Computed values

When pyrochlore Bi2Ru2O7 is calculated with DFT-r2SCAN, the average volume per atom is 12.4 A^3/atom.

When InGaAl2N4 (I-42m) (+2.25% [100]/[001] shear strain) is calculated with DFT-PBE, the nearest-neighbor distance averaged over all atoms is 1.953 Å, the minimum first-shell coordination distance d_min of Ga is 1.964 Å and the distance from Ga to its farthest first-shell neighbor is 1.980 Å.

We ran DFT-PBE on TiCu (Pm-3m) (on the lattice of ScCu) (remark: doubtful) and found that its N(E) within ~0.2 eV of EF is 0.836 states/eV per atom and its degree of spin polarisation around EF is 1.09 %.

We ran revPBE+D3(BJ) on a 2D form of Bi5SbSeTe8 (biaxial in-plane strain ε = +1%) and found that its electron effective mass is 0.10 m₀.

We ran DFT-PBEsol on Cd2HgTe3 (I-4m2) and found that its average volume per atom is 34.4 A^3/atom.

Experiment gives ZnO (P63mc) a volume of 11.90 Å³/atom (298 K, diffraction). When ZnO (F-43m) is calculated with r²SCAN+rVV10, the average volume per atom is 11.7 A^3/atom.

We ran optB88-vdW on Sb2Te3 (R-3m) (+1% biaxial strain in the (0001) plane) and found that its softest optical mode frequency at q = 0 (negative if unstable) is 34.16 cm^-1.

Measurements on MgO (Fm-3m) at ambient pressure find a volume of 9.33 Å³/atom (298 K, diffraction). We ran rigid-ion Morse (force field) on h-BN-type MgO (pressure: 4 GPa) and found that its average volume per atom is 11.0 A^3/atom.

We ran rev-vdW-DF2 on SnGe4STe4 (R3m) (+1.5% equibiaxial strain in (11-20)) and found that its electron effective mass is 0.30 m₀.

When LiGaSTe (R3m) is calculated with PET-MAD-S 1.6+D3(BJ) (machine-learned potential), the G_VRH is 16.23 GPa, the Young's modulus (Voigt–Reuss–Hill average) is 42.41 GPa, the elastic modulus C11 is 70.80 GPa, the elastic modulus C12 is 28.40 GPa, the elastic modulus C13 is 17.15 GPa and the elastic modulus C33 is 63.53 GPa.

We ran DFT-PBE on ordered In0.5Al0.5N (P3m1) (P3m1-type order, 25% pairs of dissimilar atoms) and found that its a-axis lattice constant is 3.344 Å, its unit-cell edge length c is 10.96 Å, its D_calc is 5.314 g/cc and its nearest-neighbor distance averaged over all atoms is 1.986 Å.

We ran DFT-PBEsol on SnPtTe4 (P2/m) (-1.2% uniaxial strain parallel to [010]) and found that its distance from Te to its farthest first-shell neighbor is 2.980 Å and its average transverse strain is 0.452 %.

We ran PET-OMat-S (machine-learned potential) on HfRhGe (P-62m) (-3% equibiaxial strain in (0001)) and found that its average volume per atom is 16.2 A^3/atom.

We ran DFT-PBE on AgCu4Al5 (C2/m) (+1.2% uniaxial strain parallel to [010]) and found that its N(E) within ~0.2 eV of EF is 0.220 states/eV per atom, its energy relative to the unstrained structure is 0.809 meV/atom and its tension-positive uniaxial stress is 1.618 GPa.

We ran LAK on Mg3ZnS4 (C2/m) (+2.4% biaxial strain in the (010) plane) and found that its mh* (harmonic average over directions) is 0.723 m₀.

We ran optB88-vdW on ordered W0.375Mo0.625N (P3m1) (under biaxial strain of +3% in the (0001) plane, other dimensions fixed) (remark: doubtful: the average over energy may be far from the value at the Fermi level itself, and can even change the other way) and found that its N(E) within ~0.4 eV of EF is 0.399 states/eV per atom.